Calculated properties

compound  space group  case  theory  remark  result  measured
Rb2InCuCl6  Fm-3m  +2.4% biaxial strain in the (001) plane  PBEsol  -  volume per atom 25.6 Å³ per atom  -
Ba2AgSb  Fm-3m  ε_biax = +1.5% in the (001) plane  optB88-vdW  -  strain energy per atom 3.584 meV/atom; average in-plane normal stress (+ tensile, − compressive) 1.016 GPa  -
yttrium orthoaluminate (YAlO3)  R-3c  -  PBEsol  -  volume per atom 10.0 Å³ per atom  YAlO3 (P63/mmc): volume 12.34 Å³/atom (diffraction)
InGaAl2N4  Cm  -  HSE06@PBE  -  theoretical band gap Eg 3.08 eV  -
MoSn2S3Se3  Cm  -  r2SCAN+rVV10  -  volume per atom 23.7 Å³ per atom  -
Pb3GeSn2  P3m1  -  SCAN  -  E_form 0.11 eV per atom  -
Ag2CuAl  P4/mmm  P = 8 GPa  MACE-MPA-0 (machine-learned potential)  -  volume per atom 14.6 Å³ per atom  -
Hf3Si3N8  R-3m  -  LAK  -  theoretical band gap Eg 0.25 eV  -
Si4GeCSn2  Cm  +0.75% biaxial strain in the (001) plane  revPBE+D3(BJ)  -  N(E) within ~0.2 eV of EF 0.100 states/eV per atom  -
ordered In0.5Ga0.5Se0.75Te0.25  -  sheet  PBE  -  theoretical band gap Eg 1.16 eV  -
Sn2GeSe6  P-31m  (0001) biaxial strain, ε∥ = +2.4%, ε⊥ = 0  MACE-MPA-0+D3(BJ) (machine-learned potential)  -  minimum optical phonon frequency ω_min at the Γ point (imaginary modes negative) 45.21 1/cm  -
SrCaSnZrO6  F-43m  -  PBEsol  -  volume per atom 13.5 Å³ per atom  -
ordered In0.25Ga0.75Sb  Amm2  -  PBEsol  -  volume per atom 30.1 Å³ per atom  -
Mn2PtCdSb2  Pm  -  PBEsol  -  cell length a 7.703 Å; lattice parameter b 4.468 Å; lattice constant c 7.901 Å; crystal density 8.515 g/cc; average nearest-neighbor distance 2.660 Å; β (conventional cell) 108.6 degrees  -
ordered Sc0.25Al0.75N  Cm  -  PET-OMat-S (machine-learned potential)  -  volume per atom 11.6 Å³ per atom  -
wurtzite aluminum nitride  P63mc  +2.4% shear deformation between [0001] and [1-100]  PBE  -  static relative permittivity 8.7  unstrained AlN (hexagonal, P63mc): static permittivity 8.5
Al5GaAs4Sb2  P1  ε_biax = -2% in the (100) plane  LDA  -  me* 0.09 mₑ  -
orthorhombic indium monosulfide  -  -  HSE06  -  theoretical band gap Eg 1.53 eV  band gap 1.9 eV (single crystal, 300 K, optical measurements)
MnFePdNi5  P4/mmm  -2.25% biaxial strain in the (001) plane, other dimensions held  PBEsol  -  N(E) within ~0.2 eV of EF 0.798 states/eV per atom; spin polarisation of the electronic states near the Fermi level -27.92 %; highest spin moment of any atom 3.122 Bohr magnetons; strain energy per atom 17.34 meV/atom; average in-plane normal stress (+ tensile, − compressive) -11.42 GPa  -
InGa2N3  P3m1  -  PBE0@PBE  -  theoretical direct band gap 2.317 eV  -
TiNbC2  P4/mmm  P = 3 GPa  revPBE  -  N(E) within ~0.2 eV of EF 0.324 states/eV per atom; average electron speed at the Fermi level 6.232 10⁵ m/s  -
Ag4OS  P-43m  -  PBEsol+D3(BJ)  -  volume per atom 20.3 Å³ per atom  -
Ag2CoSiO4  Pc  -  PBE+U  -  highest spin moment of any atom 2.700 Bohr magnetons  -
ordered In0.75Ga0.125Al0.125P  Pm  -  LDA  doubtful: it includes the strain energy of another functional's geometry  E_form -0.27 eV per atom  -